DFT results

r2SCAN+rVV10 run on LiZn2ScS4(0001) surface in P3m1, No. 156 (remark: may be polar) finished: surface energy per unit area = 1.4 J/m²
Boltzmann equation in r2SCAN, with V's mass set to 100 run on V3Mn2Fe in P-3m1, No. 164, temperature: 300, mass of: V, mass: 100.0 finished: average frequency-normalised phonon broadening at 300 K from Boltzmann transport in r2SCAN with a modified mass for one element = 0.15 %, coherence fraction κ_C/(κ_P + κ_C) at 300 K from r2SCAN BTE calculations with one element's mass modified = 0.27 %, four-phonon scattering fraction for heat-carrying modes at 300 K from the Boltzmann transport equation with r2SCAN and an altered atomic mass for one element = 14.9 %, Λ_50 at 300 K (phonon BTE, r2SCAN, mass of one element changed) = 77.9 nm
r2SCAN+U+rVV10 run on CuVMoI6 in P4_2/m, No. 84 finished: magnetic moment per atom = 0.0 Bohr magnetons per atom
r2SCAN+rVV10 run on In5BiSe in Pm finished: D_calc = 7.21 g/cm³, formation energy with respect to competing phases = 45 meV atom⁻¹, cohesive energy (E_coh) = 2.79 eV atom⁻¹, total DOS at the Fermi energy = 0.33 per eV per atom
DFT (r2SCAN) run on ScTi3N5 in Cmcm, No. 63 finished: D_calc = 4.70 g/cm³, formation energy with respect to competing phases = 32 meV atom⁻¹, cohesive energy (E_coh) = 6.45 eV atom⁻¹, total DOS at the Fermi energy = 0.01 per eV per atom
DFT (r2SCAN) run on chromium(II) selenide (CrSe) in I4/mmm, No. 139 finished: V/N = 23 Å^3/atom; vs expt.: CrSe (P63/mmc): volume = 17.97 Å³/atom (diffraction)
DFT (r2SCAN) run on NaCaSb in P-62m, No. 189 finished: D_calc = 3.54 g/cm³, formation energy with respect to competing phases = -27 meV atom⁻¹, cohesive energy (E_coh) = 2.86 eV atom⁻¹
r2SCAN+rVV10 run on Sc2VTe5 in C2/m, No. 12 finished: V/N = 28 Å^3/atom
DFT (r2SCAN) run on ScAlTiO5 in Pnma finished: V/N = 11 Å^3/atom
diffusion Monte Carlo on cohesion (with LDA's fixed nodes, against r2SCAN) run on Be3SiB2 in P3_1, No. 144 finished: change in cohesive energy on going from DFT to diffusion QMC = -0.35 eV atom⁻¹
DFT (r2SCAN) run on ScW4B in Cmcm, No. 63 (remark: the magnetic order is undecided) finished: magnetic moment per atom = 0.1 Bohr magnetons per atom
r2SCAN+U+rVV10 run on Fe3S2I5 in I-4, No. 82 finished: V/N = 34 Å^3/atom
DFT (r2SCAN) run on ZnGa2O2 in Pbca, No. 61 finished: formation energy per atom = -1.2 eV atom⁻¹
DFT (r2SCAN) run on TiV8 in I4/mmm, No. 139 finished: G-modulus = 52 GPa, E-modulus = 137 GPa
DFT (r2SCAN) run on Sr6C in P-1, No. 2 finished: D_calc = 2.64 g/cm³, cohesive energy (E_coh) = 2.68 eV atom⁻¹, total DOS at the Fermi energy = 0.50 per eV per atom
DFT (r2SCAN) run on Cd8O7Te in Fm-3m, (100) surface finished: surface energy per unit area = 0.1 J/m²
r2SCAN+rVV10 run on Ag4MnO3S in P1, No. 1 finished: D_calc = 7.03 g/cm³, formation energy with respect to competing phases = 67 meV atom⁻¹, cohesive energy (E_coh) = 3.98 eV atom⁻¹, total DOS at the Fermi energy = 0.12 per eV per atom
DFT (r2SCAN) run on LiSiON in Pca21 finished: magnetic moment per atom = 0.0 Bohr magnetons per atom
hybrid DFT (HSE06) run on Sr3Al3N5 in P-1, No. 2 finished: formation energy per atom = -1.1 eV atom⁻¹
r2SCAN+U run on BiFe2SbO6 in Cm finished: largest altermagnetic band splitting = 0.24 eV, mean altermagnetic band splitting = 0.064 eV, energy of the lowest non-altermagnetic order relative to the lowest altermagnetic order = 8.4 meV per magnetic atom
PBEsol+DMFT at 600 K with a fixed double counting, paramagnetic run on Tc2MnB in Cmcm, No. 63, double counting: fixed, kelvin: 600 finished: DMFT bandgap E_g in the PM phase = 0.0 eV, long-time μ_loc (DMFT) = 2.40 μB, instantaneous local moment from dynamical mean-field theory = 2.91 μB
DFT (r2SCAN) run on DyFe4Al8 in I4/mmm finished: D_calc = 5.29 g/cm³, formation energy with respect to competing phases = -28 meV atom⁻¹, total DOS at the Fermi energy = 0.47 per eV per atom
r2SCAN+rVV10 run on GeC in Immm finished: formation energy per atom = 0.3 eV atom⁻¹
DFT (r2SCAN) run on Li2BiIO5 in P3, No. 143 finished: D_calc = 5.53 g/cm³, formation energy with respect to competing phases = 178 meV atom⁻¹, cohesive energy (E_coh) = 3.48 eV atom⁻¹